Calculated properties

crystal	space group	system	method	remark	calculated bandgap energy [eV]	lab value
orthorhombic yttrium scandium indium nitride (YScInN₃)	No. 44	-	PBE0	-	3.04	-
monoclinic In₄Te₂SeS	No. 6	2D form, 1L	PBEsol+D3(BJ)	-	0.94	-
trigonal Ga₄Te₂SeS	No. 156	-	HSEsol	-	1.01	-
tetragonal lanthanum palladium antimonide (LaPd₂Sb₂)	No. 129	(100) slab, 4.7 Å thick film	r2SCAN+rVV10	-	0.00	bulk LaPd2Sb2 (P4/nmm): band gap = 0 eV (a metal, no gap)
Hg2SSe	P3m1	(11-20) surface, 4.3 Å film	PW91	-	1.67	-
manganese niobium arsenide (MnNbAs₂)	-	thin film exposing the (101̄0) face, ≈9-Å-thick layer	DFT (PBE)	-	0.00	-
Ti3Zr3N4	Cm	-	DFT (PBEsol)	-	0.00	-
Al2SbAs	P4mm	sheet, 1 layer	DFT-LDA	doubtful: the gap is so narrow that the bands may be crossed or inverted	0.10	-
monoclinic intermetallic Co₄Pt₂Ni	No. 12	(100) slab, 12.7 Å thick film	optB88-vdW	-	0.00	-
rhombohedral tin zinc sulfide (SnZnS₂)	No. 160	-	GLLB-SC	-	1.97	-
tetragonal Cd₃STe₂	No. 119	-	HSE06@PBE	-	1.16	-
trigonal Y₃C₂I	No. 164	(112̄0) slab, 7.5 Å thick film	HSEsol	-	1.05	-